According to DFT-LDA, a neutral Si vacancy in willemite-II Si3N4 (I-43d) (28-atom cell) has a calculated widest gap near the Fermi level of 3.336 eV and a calculated gap between filled and empty levels of 0.000 eV. When undoped Si3N4 (amorphous) is measured, the band gap is 5.0 eV (298 K).
According to DFT (PBE), the (110) surface of LiAgF2 (I-42d) (5.5 Å film) has a surface energy of 0.27 J/m².
According to PET-OMAD-S (machine-learned potential), Sn_As in AsGa₃NP (#156) (1/4 substitution) has a substitution energy of 1.34 eV.
According to DFT (PBE), the (001) face of θ-alumina (#12) (11.0 Å thick film) has a mean distance to the nearest neighbour of 1.785 Å, a distance between the film's outermost nuclei of 9.985 Å and a shortest distance between two atoms of 1.725 Å.
At the r²SCAN+rVV10 level, CdH₄MgO₄ (#12) shows a volume of 8.8 Å³ per atom.
According to MS2, LiGa (Fd-3m) has a density of states within about 0.4 eV of the Fermi level of 0.197 states/eV per atom.
At the DFT (PBE) level, As₃O₁₆SbTa₄ (#3) shows a mean distance from As to its 2 nearest neighbours of 1.838 Å and a mean distance from Sb to its 2 nearest neighbours of 2.065 Å.
According to DFT (PBEsol), the (100) face of Cu₅Ni₂ (#12) (12.3 Å thick film) has a mean distance to the nearest neighbour of 2.449 Å, a distance between the film's outermost nuclei of 11.58 Å and a shortest distance between two atoms of 2.387 Å.
According to optB88-vdW, the (112̄0) face of HfScSi (#194) (4.7 Å thick film) has a work function of 2.88 eV.
According to DFT (PBE), Cᵢ (q = 0) in C₂SiTa (#186) (supercell of 32 atoms) has a largest shift of a host atom of 0.421 Å.
At the DFT (PBE) level, Hf4ZrCN4 (R3m) shows an energy of formation of -1.63 eV per atom.
At the MACE-MPA-0+D3(BJ) (machine-learned potential) level, low cristobalite (silica) shows a volume of 14.0 Å³ per atom. Experiment gives it a volume of 14.11 Å³/atom (10 K, diffraction).
At the HSE06@PBE level, lithium aluminate (#92) shows a calculated band gap of 6.43 eV.
At the PET-OMat-S (machine-learned potential) level, the (110) face of rock salt magnesium oxide (11.9 Å thick film) shows a surface energy of 2.16 J/m². As measured, MgO (Fm-3m) has a mean surface energy of 1 J/m² (298 K, in vacuum or inert gas).
According to DFT (PBE), a (110)-cut slab of iron platinum (about 8 Å thick, with molybdenum in place of the outermost iron) (remark: doubtful) has a density of states within about 0.2 eV of the Fermi level of 0.885 states/eV per atom, a spin polarisation near the Fermi level of -50.59 % and a largest spin moment on one atom of 2.475 μB.
At the DFT (PBEsol) level, Cr₃Ir (#223) (remark: doubtful) shows a density of states within about 0.4 eV of the Fermi level of 1.440 states/eV per atom.
According to revPBE, Oᵢ (q = 0) in AgHf₂LaO₆ (#31) (40-atom supercell, referenced to the pure elements) (remark: doubtful: it includes the strain energy of another functional's geometry) has a defect formation energy of 1.28 eV.
According to DFT (PBE), a (0001)-cut slab of silver (about 7 Å thick, with gold in place of the outermost silver) has a mean distance to the nearest neighbour of 2.913 Å, a height between the outermost atoms of 4.842 Å and a distance from a replaced site to the nearest atom of the rest of the film of 2.948 Å.
At the r2SCAN meta-GGA level, the (0001) face of phenacite-type germanium nitride (7.7 Å thick film) (remark: doubtful: it includes the strain energy of another functional's geometry) shows a surface energy of 2.29 J/m².
According to DFT-LDA, the (112̄0) face of Pb₄Se₅Sn (#166) (6.6 Å thick film) (remark: doubtful: the gap is so narrow that the bands may be crossed or inverted) has a calculated band gap of 0.12 eV.
According to AM05, N_O (next to 1 Ta) in barium iron tantalate (#123) (x_N = 16.7%) (remark: doubtful: the average over energy may be far from the value at the Fermi level itself, and can even change the other way) has a density of states within about 0.4 eV of the Fermi level of 0.204 states/eV per atom and a spin polarisation near the Fermi level of -3.85 %.
At the PET-OMat-S (machine-learned potential) level, V_Te (q = 0) (3-fold site) in Sb₂SnTe₄ (#166) (28-atom supercell, referenced to the pure elements) (remark: doubtful: it includes the strain energy of another functional's geometry) shows a defect formation energy of 1.26 eV.
At the DFT (PBEsol) level, Sb_Si in X1-lanthanum oxyorthosilicate (1/4 substitution) shows a net spin moment of the cell of 1 μB and a largest spin moment on one atom of 0.231 μB.
At the DFT (PBEsol) level, wurtzite lithium bromide shows an energy of formation of -1.66 eV per atom. Experiment gives LiBr (Fm-3m) a formation enthalpy of -351 kJ/mol (298 K, thermochemical table).